crystal  space group  case  method  result  observed
2H-SiC  P63mc  started as wurtzite  DFT (LDA)  calculated smallest direct gap 3.899 eV  SiC (3C, F-43m): smallest direct gap 6.0 eV (298 K)
Gd2S3-type Y2O3  -  (001) plane strained biaxially by -0.8%  DFT-HSE06  calculated smallest direct gap 4.293 eV  unstrained Y2O3 (Ia-3): band gap 5.6 eV (approximate value)
KLaHfTiO6  F-43m  -  GW (G0W0@PBE)  calculated smallest direct gap 3.929 eV  -
Pb4ZnTe5  C2/m  -  DFT-HSE06  calculated smallest direct gap 1.120 eV  -
Te  P3121  +3.6% shear strain between [11-20] and [1-100]  DFT-HSE06  calculated smallest direct gap 0.985 eV; strain energy per atom 1.000 meV/atom; shear stress component 0.234 GPa  unstrained Te (P3121): band gap 0.33 eV
α-Ga4GeO8  C2/m  +3% uniaxial strain along [010]  DFT-HSE06  calculated smallest direct gap 4.045 eV  -
ZrSnS4  P-4m2  uniaxial strain ε = -1% along [001]  DFT-PBEsol  calculated smallest direct gap 0.873 eV  -
SrSnS2  Pmc21  -  mBEEF  calculated smallest direct gap 0.608 eV  -